Simulation summary

Within SOGGA11, tetragonal AlCaIr2Ta (I-4m2) is found to have a V/N of 20 Å3/atom.

orthorhombic palladium monosilicide (-2% biaxial strain in the (001) plane) was studied in r2SCAN+SOC, where its V/N equals 14 Å3/atom. In the lab, unstrained PdSi (Pnma) shows a volume of 14.65 Å³/atom (diffraction).

Within PET-OMat-S (machine-learned potential), Ba2SrRe2O8 (R-3m) (remark: not the ground state) is found to have a V/N of 17 Å3/atom.

beta-indium(I) chloride (Cmcm) was studied in DFT-LDA, where its V/N equals 26 Å3/atom. When InCl (P213) is measured, the volume is 29.56 Å³/atom (diffraction).